DFT results

YAu₂Al (Fm3̄m, #225), constrained to the YAu₂In lattice / DFT (PBEsol) / calculated bandgap energy: 0.00 eV
chalcopyrite MgSiAs₂ / B3PW91 / calculated bandgap energy: 2.28 eV [experiment: band gap = 1.83 eV]
Ac₂NTeI (C2/m, #12) / HSE06 hybrid DFT / calculated bandgap energy: 1.49 eV
CsKRb₂Li₄Te₄ (I4mm, #107), -1.5% biaxial strain parallel to (001) / r2SCAN meta-GGA / calculated bandgap energy: 2.85 eV
Zn₇Sb (P6̄m2, #187) / r²SCAN+SOC / calculated bandgap energy: 0.00 eV
AlB5Sb5As (Pm) / MGGAC / calculated bandgap energy: 0.99 eV
HfAgZn (P6̄m2, #187) / HSE03 / calculated bandgap energy: 0.00 eV
B3 MgSe, +1.6% (001) biaxial strain, out-of-plane dimension fixed / GLLB-SC / calculated bandgap energy: 4.83 eV [experiment: unstrained MgSe (zincblende, F-43m): band gap = 4.0 eV]
Nb₂SiSb₃ (P4̄m2, #115) / HSE06 hybrid DFT / calculated bandgap energy: 0.00 eV
Heusler TiFe₂Sn (Fm3̄m, #225) / r²SCAN+SOC / calculated bandgap energy: 0.34 eV
V₃Ru (Fm3̄m, #225) / HSE06 hybrid DFT / calculated bandgap energy: 0.00 eV
cubic perovskite BaMoO3 (Pm-3m), -0.5% uniaxial strain along [001] / PBEsol+DMFT / calculated bandgap energy: 0.00 eV
1T-HfS₂ (P3̄m1, #164) / HSE06+D3(BJ) / calculated bandgap energy: 1.84 eV [experiment: band gap = 2.0 eV (1T layered)]
BaZrO₃ (P6₃/mmc, #194) / RS-DDH / calculated bandgap energy: 5.30 eV [experiment: BaZrO3 (Pm-3m): band gap = 5.1 eV (powder, UV-vis diffuse reflectance)]
hexagonal ZnS, at p = 2 GPa / HSE06 hybrid DFT / calculated bandgap energy: 3.43 eV [experiment: ZnS (2H, P63mc) at ambient pressure: band gap = 3.91 eV (2 K, gap at Gamma)]
TaV₂Mn (Immm, #71) / HSE06 hybrid DFT / calculated bandgap energy: 0.00 eV
Li₃Zn (P6̄m2, #187) / rMS-RPBEl (remark: doubtful: the cell isn't fully relaxed) / calculated bandgap energy: 0.00 eV
Al₃VO₄Cl₄ (Fmm2, #42) / r²SCAN0 / calculated bandgap energy: 4.64 eV
GeSi7 (P3m1) / OFR2 / calculated bandgap energy: 0.48 eV
ScAlPAs (R3m, #160) / MS-B86bl / calculated bandgap energy: 1.23 eV
Mg₅Pt₃ (Cmmm, #65) / r²SCAN+SOC / calculated bandgap energy: 0.00 eV
GaAl₂BN₄ (I4̄, #82), at p = 3 GPa / r2SCAN meta-GGA / calculated bandgap energy: 3.69 eV
NaPbTlBr₆ (P312, #149) / DFT-LDA / calculated bandgap energy: 0.92 eV
YNiAuZn (R3m, #160) / HSE06 hybrid DFT / calculated bandgap energy: 0.00 eV
GaGeAs (R3̄m, #166), constrained to the GaGeSb lattice / PBEsol+D3(BJ) / calculated bandgap energy: 0.00 eV
ScRu2Ga (Fm-3m) / HISS / calculated bandgap energy: 0.00 eV
ZnSe (P3m1, #156) / TASK / calculated bandgap energy: 2.81 eV [experiment: ZnSe (cubic, F-43m): band gap = 2.8 eV]
cubic perovskite SrFeO3 (Pm-3m) / BEEF-vdW / calculated bandgap energy: 0.00 eV [experiment: SrFeO3 (Pm-3m): band gap = 0.0 eV (film, ellipsometry)]
TiAuZn (P4mm) / HSE06 hybrid DFT / calculated bandgap energy: 0.00 eV
BaMgS₂O₈ (R3̄, #148) / HSE12 / calculated bandgap energy: 8.72 eV
InGa3P2Bi2 (P-4m2) / DFT (PBEsol) / calculated bandgap energy: 0.00 eV
La₄Ti₃O₁₂ (R3̄, #148), +2.25% (0001) biaxial strain, out-of-plane dimension fixed / HSE06 hybrid DFT / calculated bandgap energy: 4.43 eV [experiment: unstrained La4Ti3O12 (R-3): band gap = 3.95 eV (powder, diffuse reflectance onset)]